Ca2CdO3 (Immm, orthorhombic); hybrid DFT (HSE06); calculated minimum direct band gap 4.111 eV
ε-InSe, +0.5% uniaxial strain along [11-20]; r²SCAN+D3(BJ); calculated minimum direct band gap 0.794 eV [expt.: unstrained InSe (P-6m2): band gap 1.31 eV (4 K, near-band-edge photoluminescence peak)]
Cd2Mg3S2Te3 (R3m); hybrid DFT (HSE06); calculated minimum direct band gap 1.492 eV
Cd3Hg2S5 (R3m), -3% uniaxial strain along [0001]; MS0; calculated minimum direct band gap 0.490 eV
Sc3AlN4 (Pm-3m), +1.5% biaxial strain in the (001) plane; WC; calculated minimum direct band gap 0.292 eV
GaScIn2N4 (Cm), -1% biaxial strain in the (100) plane; DD-r²SCANH; calculated minimum direct band gap 2.978 eV
CsTlTiF6 (P312, trigonal), on the lattice of CsTlZrF6; hybrid DFT (HSE06); calculated minimum direct band gap 5.699 eV
ordered Ge0.5Si0.5C (R3m, rhombohedral), +1.2% shear strain between [1-100] and [0001]; DFT-LDA; calculated minimum direct band gap 1.945 eV
ScGaAlN3 (Imm2, orthorhombic), -1% biaxial strain in the (001) plane; B1WC; calculated minimum direct band gap 3.108 eV
C4O6 (P2_1/c, monoclinic), at 2 GPa; rev-vdW-DF2; calculated minimum direct band gap 3.744 eV
La2O3 (R-3c, rhombohedral); DSH; calculated minimum direct band gap 6.549 eV [expt.: La2O3 (C-form, Ia-3): optical gap 5.6 eV (film, onset of strong absorption, UV absorption edge)]
ordered GaSe0.5S0.5 (R3m, rhombohedral), +1% biaxial strain in the (0001) plane; HSE06+D3(BJ); calculated minimum direct band gap 1.997 eV
Hf2ZrSnSe8 (P3m1, trigonal), +1.2% shear strain between [11-20] and [0001]; r²SCAN+D3(BJ); calculated minimum direct band gap 1.327 eV
In2PbBr2I2 (C2/m, monoclinic), +2.4% biaxial strain in the (100) plane, other dimensions held; M05; calculated minimum direct band gap 3.234 eV
Sr4SbTe2Cl (I4/mmm, tetragonal); TM; calculated minimum direct band gap 1.069 eV
ordered Hf0.5Zr0.5S1.5Se0.5 (Pm, monoclinic); DSH; calculated minimum direct band gap 1.898 eV
MgPb2SSe2 (Cmc21); BLYP (remark: doubtful: it relaxed to a cell whose proportions differ from the given one's by over 8%); calculated minimum direct band gap 1.994 eV
BaSiTeO6 (P-6c2, hexagonal); r²SCAN+D3(BJ)-ATM; calculated minimum direct band gap 4.452 eV
Pb3Zn2Se5 (R3m); LDA+U; calculated minimum direct band gap 0.809 eV
Th2N2Se (P-3m1), -1% uniaxial strain along [1-100]; HISS+SOC; calculated minimum direct band gap 2.875 eV
HfRuI6 (P-31m, trigonal); HISS; calculated minimum direct band gap 3.289 eV
LiTlS (P3m1); r²SCAN+D4; calculated minimum direct band gap 2.358 eV
K2PBr5 (C2, monoclinic); r²SCAN+D3(BJ); calculated minimum direct band gap 2.348 eV
ScAl5N6 (P31m, trigonal); hybrid DFT (HSE06); calculated minimum direct band gap 5.215 eV
InAl2N3 (Cmc2_1, orthorhombic); DSH; calculated minimum direct band gap 3.977 eV
ordered Sc0.5In0.5N (R3m, rhombohedral); hybrid DFT (HSE06); calculated minimum direct band gap 1.938 eV
LiBiS2 (R-3m); DD-r²SCANH; calculated minimum direct band gap 2.209 eV
Bi2VSbO8 (I-4, tetragonal), at 10 GPa; DD-r²SCANH; calculated minimum direct band gap 3.640 eV
PbHg5S2Te4 (P3m1, trigonal), on the lattice of CdHg5S2Te4; hybrid DFT (HSE06); calculated minimum direct band gap 0.301 eV
Rb2K2BeAsP (R3m, rhombohedral), -3% uniaxial strain along [11-20]; WC; calculated minimum direct band gap 0.919 eV
Cs3Ag2Cl2Br3 (I4/mmm); DD-r²SCANH+SOC; calculated minimum direct band gap 5.662 eV
double perovskite Cs2NaScBr6; hybrid DFT (HSE06); calculated minimum direct band gap 4.597 eV